Simulation summary

We ran LDA on CaMg3P2N6 in P1 (remark: doubtful: it includes the strain energy of another functional's geometry) and found that its formation energy from the elements is -1.48 eV/atom. When MgSe6Sr5 in C2/m is calculated with r2SCAN, the average volume per atom is 29.2 Å3/atom. We ran SevenNet-l3i5 (machine-learned potential) on CsF6InZn in P312 and found that its modulus of rigidity (Hill average) is 11.30 GPa, its Hill Young's modulus E_H is 30.01 GPa, its C11 is 58.66 GPa, its C12 is 31.77 GPa, its C13 is 16.91 GPa and its C33 is 32.22 GPa. We ran r2SCAN on CsHSe in P2_1/m (remark: without LO-TO splitting) and found that its highest-frequency Γ mode without LO–TO splitting is 2371 1/cm. When CoPt3 in I4/mmm is calculated with optB86b-vdW, the mean density of states in a window of roughly ±0.2 eV centred on E_F is 1.315 states/eV per atom, the ⟨v_F⟩ is 3.128 10⁵ m/s, the spin polarization near the Fermi level is -21.72 % and the largest atomic spin magnetic moment is 1.895 μB. In experiments on CoPt3 (L1_2 ordered, Pm-3m), the ordered moment is 1.64 μB (for Co, bulk, chemically ordered, polarized neutron scattering). We ran HSE06 on Fe3La2Si6Y in C2/m (+3.38% [100]/[010] shear strain) and found that its computed band gap E_g is 0.00 eV. We ran r²SCAN+D4 on T′-phase CuLa2O4 (+1% isotropic strain within the (110) plane) and found that its mean density of states in a window of roughly ±0.2 eV centred on E_F is 0.107 states/eV per atom, its strain energy per atom is 2.584 meV/atom and its direction-averaged in-plane stress σ_ip (positive for tension) is 2.862 GPa. We ran HSE06 on CaSe3 in Pc (lattice fixed to that of BaSe3) (remark: doubtful: it relaxed to a cell whose proportions differ from the given one's by over 8%) and found that its computed E_g^dir is 1.641 eV. We ran PBEsol on AlAs2B2P in Imm2 (under uniaxial strain of +1.2% in the [010] direction) and found that its strain energy per atom is 1.449 meV/atom and its uniaxial stress (tension positive) is 2.496 GPa. When HfS6SnZr in Cm is calculated with r²SCAN+rVV10, the m_h* (harmonic average over directions) is 0.899 m0, the maximum zone-centre phonon frequency ω_max of the modelled cell is 336.9 1/cm and the mixing enthalpy with respect to C2/m Zr2SnS6 and C2/m Hf2SnS6 is 0.227 meV/atom. We ran r2SCAN on L12 Rh3Ta in Pm-3m (under uniaxial strain of -2.4% in the [001] direction) and found that its lowest zone-centre optic mode frequency (negative when imaginary) is 124.3 1/cm. When AgAs2LiSr2 in P-4m2 is calculated with LDA, the average volume per atom is 22.4 Å3/atom. When AgAlTe2 in P-4m2 is calculated with ωB97X, the average volume per atom is 31.2 Å3/atom. As measured, AgAlTe2 (I-42d) has a volume of 29.31 Å³/atom (diffraction). We ran PBEsol on HfPt9Ti2 in P-3m1 and found that its formation energy from the elements is -0.95 eV/atom. When Ga4S4SeTe in Imm2 (lattice fixed to that of Al4S4TeSe) is calculated with LDA, the computed E_g^dir is 2.027 eV. We ran r²SCAN+rVV10 on Mn3Sc2Sn in C2/m and found that its magnetic moment is 1.70 μB/atom. We ran vdW-DF3-opt2 on ZnYAl4 in P-3m1 (remark: doubtful: it includes the strain energy of another functional's geometry) and found that its formation energy from the elements is -0.18 eV/atom. When GaPt2Sc in P6_3/mmc is calculated with HSE06, the formation energy from the elements is -1.20 eV/atom. When CuSi3Sr in I4mm is calculated with OFR2, the average volume per atom is 17.7 Å3/atom. We ran r2SCAN on CdSiF6 in Fm-3m and found that its computed band gap E_g is 6.06 eV. We ran MS2 on RhTa in P4/mmm and found that its mean density of states in a window of roughly ±0.2 eV centred on E_F is 0.768 states/eV per atom and its ⟨v_F⟩ is 6.130 10⁵ m/s. When Pt3Se4Te2 in P3m1 (under 0.5 GPa pressure) is calculated with r²SCAN+D3(BJ) (remark: without LO-TO splitting), the highest-frequency Γ mode without LO–TO splitting is 218 1/cm. When Al2Ni3Y in Cmmm is calculated with r²SCAN-L, the mean density of states in a window of roughly ±0.2 eV centred on E_F is 0.754 states/eV per atom. We ran r2SCAN on Si3Sn in R3m and found that its computed band gap E_g is 0.23 eV. When AlMgPt2Sr in I-4m2 (lattice fixed to that of CaMgPt2Al) is calculated with r2SCAN (remark: without LO-TO splitting), the highest-frequency Γ mode without LO–TO splitting is 343 1/cm. When HgMg3S4 in P-43m is calculated with PBEsol, the VRH Poisson's ratio is 0.364, the longitudinal wave speed c_L in a polycrystal is 4.752 km/s, the speed of sound (shear waves, polycrystal) is 2.196 km/s and the elastic Debye temperature θ_D is 258.3 K. We ran PBEsol on cubic Mg2Si (-1.5% isotropic strain within the (110) plane) (remark: without LO-TO splitting) and found that its highest-frequency Γ mode without LO–TO splitting is 304 1/cm. When unstrained Mg2Si (Fm-3m) is measured, the highest zone-centre phonon is 266.9 cm⁻¹ (300 K, infrared-active TO mode). We ran WC on GaMg3N in Pm-3m and found that its average volume per atom is 15.9 Å3/atom. When BaMnSn in P4/nmm is calculated with HISS, the magnetic moment is 0.00 μB/atom. When B2C2Mg in Pnnm (under 15 GPa pressure) is calculated with WC, the average volume per atom is 8.2 Å3/atom. When TaNbCu3Al3 in P4mm is calculated with r2SCAN, the ρ(300 K) is 38.5 μΩ-cm. We ran rVV10 on PtSSe in P-3m1 and found that its lowest zone-centre optic mode frequency (negative when imaginary) is 33.20 1/cm.